Simulation summary

ordered W₀.₅Mo₀.₅O₃ [P2₁/m], nonmagnetic calculation by r²SCAN+rVV10 → V/N 13.5 Å³ per atom
InOI [Pmmn] by HSE06+D3 → V/N 23.3 Å³ per atom
NaSn₂O₂F₅ [C2/m] by r²SCAN+rVV10 → V/N 16.3 Å³ per atom
Pt₂Si [I4/mmm] by r²SCAN → V/N 15.4 Å³ per atom; vs experiment: volume 15.49 Å³/atom (diffraction)
LiAl₃B₂O₈ [P2₁/c] by r²SCAN → V/N 7.8 Å³ per atom
CdAl₂Te₄ [I4̄2m] by HSE06+D3 → V/N 30.4 Å³ per atom
ZrTiSi3Sb [Cmcm] by r²SCAN → V/N 17.2 Å³ per atom
rhombohedral perovskite LaCoO₃, nonmagnetic calculation by r²SCAN+U → V/N 11.0 Å³ per atom; vs experiment: LaCoO3 (Pm-3m): volume 11.15 Å³/atom (diffraction)
rock-salt CrN [Fm-3m] by r²SCAN → V/N 8.9 Å³ per atom; vs experiment: volume 8.92 Å³/atom (diffraction)
Ca2(PO4)Br [Pbcm] by r²SCAN → V/N 14.8 Å³ per atom
CaCN2 [R-3m] by HSE06 → V/N 14.6 Å³ per atom; vs experiment: volume 14.54 Å³/atom (diffraction)
Ba₂PdAg [P2₁/m] by r²SCAN → V/N 33.5 Å³ per atom
LaCuSb₂ [P4/nmm] by r²SCAN → V/N 25.1 Å³ per atom
CrB-type CaSi by r²SCAN → V/N 23.6 Å³ per atom; vs experiment: volume 24.22 Å³/atom (diffraction)
BaZrGe₃O₉ [P6̄c2] by r²SCAN → V/N 15.7 Å³ per atom
MgTl [R3̄m] by r²SCAN → V/N 24.7 Å³ per atom; vs experiment: MgTl (Pm-3m): volume 23.88 Å³/atom (diffraction)